Computed values

HfV4W in No. 216, same cell size and shape as TiV4W
functional: HSE06
calculated E_g: 0.00 eV

TlNbO3 (thallium niobate) in No. 160
functional: mBJ
calculated E_g: 1.57 eV

Y2AgSi in No. 225
functional: LDA
volume per atom: 21.2 Å³ per atom

Hf2ZrTeS4Se in Cm
functional: r²SCAN+D3(BJ)
avg. distance from S to its 3 NNs: 2.547 Å
avg. distance from Te to its 3 NNs: 2.889 Å

InB2N2P in No. 156
functional: LDA
ΔE_f: -0.03 eV per atom

PtNi2Co3 in No. 123
functional: PET-OMat-S (machine-learned potential)
modulus of rigidity (Hill average): 99.73 GPa
Young's modulus (Voigt–Reuss–Hill average): 248.2 GPa
elastic modulus C11: 344.5 GPa
elastic modulus C12: 55.85 GPa
elastic modulus C13: 115.2 GPa
elastic modulus C33: 210.9 GPa

TaNi2Si2 in No. 139
functional: PET-OMat-S (machine-learned potential)
ΔE_f: -0.51 eV per atom

CsCl-type MnPd, ε_biax = -1% in the (110) plane
functional: r2SCAN
remark: not the ground state
volume per atom: 14.9 Å³ per atom
experiment: unstrained MnPd (Pm-3m): volume = 15.63 Å³/atom (diffraction)

Ca2Rh3Al in No. 166
functional: r2SCAN
volume per atom: 17.7 Å³ per atom

C5Ge3Si2 in No. 160
functional: LDA
remark: doubtful: it includes the strain energy of another functional's geometry
ΔE_f: 0.48 eV per atom

Mg2Zn5Se7 in No. 160
functional: PET-OMat-S (machine-learned potential)
elastic modulus C44: 18.86 GPa
VRH Poisson's ratio: 0.308
longitudinal wave speed c_L in a polycrystal: 4.289 km/s
speed of sound (shear waves, polycrystal): 2.259 km/s
θ_D^el: 258.7 K

HfZrSnC in No. 186
functional: HSE06
volume per atom: 17.6 Å³ per atom

Sc2S in No. 129, ε_biax = +1.5% in the (100) plane
functional: r²SCAN-L
volume per atom: 20.7 Å³ per atom

RbTcF6 in Fm-3m, +3% biaxial strain in the (110) plane, other dimensions held
functional: BEEF-vdW
strain energy E_s: 2.126 meV atom⁻¹
half-trace of the in-plane stress tensor (compression negative): 0.682 GPa

Ta5Ru3 in No. 123
functional: r²SCAN+SOC
remark: doubtful: it includes the strain energy of another functional's geometry
ΔE_f: -0.33 eV per atom

RbLiTeCl6 in No. 149
functional: PBEsol
minimum optical phonon frequency ω_min at the Γ point (imaginary modes negative): 42.38 1/cm
mean high-frequency relative permittivity: 3.122
orientationally averaged refractive index in the long-wavelength limit: 1.767
birefringence n_∥ − n_⊥ relative to the optic axis: -0.149